DFT results

epsilon-indium monoselenide, ε$_{biax}$ = -1% in the (0001) plane by B3PW91 → calculated smallest direct gap 1.555 eV [measured: unstrained InSe (P-6m2): band gap 1.31 eV (4 K, near-band-edge photoluminescence peak)]
KBiHf$_{2}$O$_{6}$ [Amm2, orthorhombic] by PBEsol → calculated smallest direct gap 3.909 eV
Al$_{3}$InAs$_{4}$ [P$\bar{4}$3m, cubic], [110] axis strained uniaxially by +1% by PBE+D3 → calculated smallest direct gap 1.234 eV
K$_{2}$O$_{6}$BrCl [R3m, rhombohedral], [1$\bar{1}$00] axis strained uniaxially by +3.6% by PBEsol → calculated smallest direct gap 4.329 eV
InF$_{3}$ (indium fluoride) [Pm$\bar{3}$m, cubic], ε$_{biax}$ = -3.6% in the (001) plane by LDA → calculated smallest direct gap 5.002 eV [measured: unstrained InF3 (R-3c): band gap 8.2 eV]
Ti2PdPtGeSi [Pmm2] by GW (G0W0@PBE) → calculated smallest direct gap 1.074 eV
rutile-type calcium bromide [P4$_{2}$/mnm, tetragonal] by SCAN → calculated smallest direct gap 4.999 eV
chalcopyrite silver gallium telluride by HSE06@PBE → calculated smallest direct gap 1.068 eV [measured: band gap 1.32 eV (chalcopyrite, 300 K)]
cubic PbTiO3 [Pm-3m] by PBEsol → calculated smallest direct gap 1.439 eV
Ga$_{4}$AlP$_{5}$ [I$\bar{4}$m2, tetragonal] by rSCAN → calculated smallest direct gap 1.886 eV
Sn$_{2}$GeN$_{4}$ [P2$_{1}$/m, monoclinic] by HSE06+D3(BJ) → calculated smallest direct gap 1.899 eV
MgZnSn$_{2}$O$_{6}$ [R3, rhombohedral] by HSE06 → calculated smallest direct gap 3.998 eV